PBEsol+SOC predicts that the (100) surface of MnB in Cmcm (8.7-Å-thick slab) has a total magnetic moment per atom of 1.06 Bohr magnetons per atom.

LDA predicts that Na2MoCl5F in Cm has a total magnetic moment per atom of 0.22 Bohr magnetons per atom.

LDA gives a (10-10) film of Fe3Al (about 9 Å thick ({10-10} on the underlying hexagonal axes), with Ru for the outermost Fe) a total magnetic moment per atom of 1.19 Bohr magnetons per atom.

HSE06 predicts that the (100) surface of TlFe2Se2 in I4/mmm (7.2-Å-thick slab) has a total magnetic moment per atom of 1.40 Bohr magnetons per atom.

PBEsol+SOC gives GdCd3 in P63/mmc a total magnetic moment per atom of 1.80 Bohr magnetons per atom.

r²SCAN gives Co2RhPd12 in C2/m (remark: doubtful: the cells may be in different spin or electronic states, so their differences needn't come from the stated change) a total magnetic moment per atom of 0.64 Bohr magnetons per atom.

AM05 predicts that Zn3Ni4Mn2 in C2/m has a total magnetic moment per atom of 0.83 Bohr magnetons per atom.

GGA-PBEsol gives the (100) surface of Mg2MnSe3 in Imm2 (6.3 Å film) (remark: not the ground state) a total magnetic moment per atom of 0.83 Bohr magnetons per atom.

GGA-PBEsol predicts that PbSn2Fe2V in Cmmm has a total magnetic moment per atom of 0.76 Bohr magnetons per atom.

r²SCAN gives the (110) surface of OsRb2F6 in Fm-3m (12.2-Å-thick slab) a total magnetic moment per atom of 0.22 Bohr magnetons per atom.

WC gives Ni3Fe2 in C2/m a total magnetic moment per atom of 1.44 Bohr magnetons per atom. Measurements on Fe0.4Ni0.6 (alloy, Fm-3m) find a saturation moment per atom of 1.5 μB (magnetisation).

r²SCAN+rVV10 gives the (100) surface of CrRb2Cl4 in I4/mmm (12.4-Å-thick slab) a total magnetic moment per atom of 0.57 Bohr magnetons per atom.

HISS gives the (010) surface of Rb4NiO4 in C2/m (12.7 Å film) a total magnetic moment per atom of 0.22 Bohr magnetons per atom.

WC predicts that RhSmO3 in Pnma has a total magnetic moment per atom of 1.00 Bohr magnetons per atom.

GGA-PBEsol predicts that the (110) surface of Zn2Fe in I4/mmm (7.3-Å-thick slab) has a total magnetic moment per atom of 0.78 Bohr magnetons per atom.

r²SCAN gives the (100) surface of MgMnP in P4/nmm (7.4 Å film) a total magnetic moment per atom of 1.01 Bohr magnetons per atom.